{"formula": "CsRbAu2O4 (cesium rubidium gold oxide)", "sg": "Amm2, No. 38", "case": "pressure: 1 GPa", "xc": "HSE06 hybrid DFT", "atomic volume [Å³/atom]": 22.6}
{"formula": "SrLa2SnO6 (strontium lanthanum tin oxide)", "sg": "R3, No. 146", "case": "pressure: 4 GPa", "xc": "r2SCAN+SOC", "atomic volume [Å³/atom]": 15.1}
{"formula": "ordered Sc0.5Al0.5N", "sg": "P-4m2, No. 115", "case": "biaxial ε_∥ = -1%, (110) plane", "xc": "r2SCAN meta-GGA", "atomic volume [Å³/atom]": 12.3}
{"formula": "CdAl4Sb4S", "sg": "R3m, No. 160", "xc": "r2SCAN+rVV10", "atomic volume [Å³/atom]": 28.4}
{"formula": "fct FePt", "xc": "OFR2", "atomic volume [Å³/atom]": 13.5, "experimental value": "volume = 13.70 Å³/atom (diffraction)"}
{"formula": "AlSF", "sg": "P3m1, No. 156", "xc": "r2SCAN+D3(BJ)", "atomic volume [Å³/atom]": 18.9}
{"formula": "Li2CdSnBr6", "sg": "R3", "case": "-0.75% biaxial strain in the (10-10) plane", "xc": "HSE06 hybrid DFT", "atomic volume [Å³/atom]": 27.7}
{"formula": "MoRuNi2", "sg": "C2/m", "xc": "HSE06 hybrid DFT", "atomic volume [Å³/atom]": 12.3}